Calculated properties

EAM (force field) gives Ag7Cu (Fm-3m, cubic) a G_VRH of 34.97 GPa, an E_VRH of 95.04 GPa, a second-order elastic constant C11 of 137.3 GPa, a second-order elastic constant C12 of 99.61 GPa, a second-order elastic constant C44 of 52.81 GPa and a polycrystalline Poisson's ratio ν (Hill average) of 0.359.
MS-PBEl gives MnHg3Se4 (P-43m, cubic) (nonmagnetic calculation) a volume of 27.7 Å³ per atom.
rev-vdW-DF2 gives MoSn2S4Se2 (P-3m1, trigonal) a volume of 22.1 Å³ per atom.
MACE-MPA-0 (machine-learned potential) predicts that Cu2ZnO3 (P-3m1, trigonal) has a second-order elastic constant C11 of 188.2 GPa, a second-order elastic constant C12 of 206.2 GPa, a second-order elastic constant C13 of 136.0 GPa, a second-order elastic constant C33 of 248.5 GPa and a second-order elastic constant C44 of -113.4 GPa.
PET-OMat-S (machine-learned potential) gives CsTaCl6 (F-43m, cubic) a volume of 37.8 Å³ per atom.
PET-OMat-S (machine-learned potential) gives inverse trirutile WV2O6 (+1.5% [100] uniaxial strain, lateral dimensions fixed) an energy relative to the unstrained structure of 2.044 meV atom⁻¹ and a σ (uniaxial, tension positive) of 3.833 GPa.
GFN1-xTB (tight binding) predicts that InB5P3As3 (Cm, monoclinic) (remark: doubtful: it relaxed to a cell whose proportions differ from the given one's by over 8%) has a volume of 14.8 Å³ per atom.
r2SCAN predicts that BiInSb2Te6 (Imm2, orthorhombic) (sheared by +2.4% between the [001] and [010] axes) has an average DOS within approximately ±0.2 eV of the Fermi level of 0.439 states/eV per atom, an energy relative to the unstrained structure of 0.055 meV atom⁻¹ and a shearing stress of 0.048 GPa.
vdW-DF-cx gives Ag2BiScSe4 (Amm2) a formation energy per atom of -0.52 eV/atom.
r2SCAN gives WCrNi (Imma, orthorhombic) (-1% biaxial strain parallel to (010)) a volume of 12.3 Å³ per atom.
PET-OMat-S+D3(BJ) (machine-learned potential) gives C7H5NO5 (P-1, triclinic) (-1.6% biaxial strain parallel to (100)) a volume of 9.7 Å³ per atom. In experiments on unstrained C7H5NO5 (P-1), the volume is 10.21 Å³/atom (298 K, diffraction).
PBEsol gives SrMgSi4 (P6/mmm, hexagonal) a lowest Γ-point phonon frequency excluding acoustic modes (imaginary reported as negative) of 102.8 cm-1.